Calculated properties

According to PBEsol+D4, Ga2NP (P-4m2, tetragonal) (remark: without LO-TO splitting) has a highest-frequency Γ mode without LO–TO splitting of 545 1/cm.

At the r²SCAN level, CuSnBi (P6_3mc, hexagonal) (remark: without LO-TO splitting) shows a highest-frequency Γ mode without LO–TO splitting of 171 1/cm.

At the r²SCAN level, cubic MgTi2O4 (+3% biaxial strain in (110), no Poisson relaxation) (remark: without LO-TO splitting) shows a highest-frequency Γ mode without LO–TO splitting of 598 1/cm.

According to PBEsol, InCu2PSe4 (I-42m, tetragonal) (remark: without LO-TO splitting) has a highest-frequency Γ mode without LO–TO splitting of 232 1/cm.

According to r²SCAN, magnesium metavanadate (C2/m, monoclinic) (remark: without LO-TO splitting) has a highest-frequency Γ mode without LO–TO splitting of 1025 1/cm. Experiment gives MgV2O6 (C2/m) a highest zone-centre phonon of 925 cm⁻¹ (powder, Raman).

At the r²SCAN level, ordered NbAs0.125P0.875 (Cmm2, orthorhombic) (under 3 GPa pressure) (remark: without LO-TO splitting) shows a highest-frequency Γ mode without LO–TO splitting of 403 1/cm.

According to r²SCAN, NbPt2 (Immm, orthorhombic) (+1.6% biaxial strain parallel to (001)) (remark: without LO-TO splitting) has a highest-frequency Γ mode without LO–TO splitting of 178 1/cm.

According to HSE06, MgInBr2Cl (P4/mmm, tetragonal) (uniaxially strained by +2% along [110]) (remark: without LO-TO splitting) has a highest-frequency Γ mode without LO–TO splitting of 314 1/cm.

At the r²SCAN level, PtNiGeSi (Pmm2, orthorhombic) (under 2.5 GPa pressure) (remark: without LO-TO splitting) shows a highest-frequency Γ mode without LO–TO splitting of 404 1/cm.

According to LDA, In2Sn (C2/m, monoclinic) (remark: without LO-TO splitting) has a highest-frequency Γ mode without LO–TO splitting of 115 1/cm.

At the PBEsol level, ScAgSe2 (P3m1) (remark: without LO-TO splitting) shows a highest-frequency Γ mode without LO–TO splitting of 258 1/cm.

According to HSE06, SrLaPd2P2 (P-3m1) (remark: without LO-TO splitting) has a highest-frequency Γ mode without LO–TO splitting of 278 1/cm.

At the r²SCAN level, FrNa2AsSe4 (I-42m, tetragonal) (remark: without LO-TO splitting) shows a highest-frequency Γ mode without LO–TO splitting of 288 1/cm.

According to PET-MAD-S 1.6+D3(BJ) (machine-learned potential), Hg3CdSeTe3 (Pmm2) (remark: without LO-TO splitting) has a highest-frequency Γ mode without LO–TO splitting of 164 1/cm.

According to PBEsol, Sr3AsBi (Pmmn, orthorhombic) (remark: without LO-TO splitting) has a highest-frequency Γ mode without LO–TO splitting of 162 1/cm.

According to PBEsol, InAl3PAs3 (Pmm2, orthorhombic) (under 8 GPa pressure) (remark: without LO-TO splitting) has a highest-frequency Γ mode without LO–TO splitting of 454 1/cm.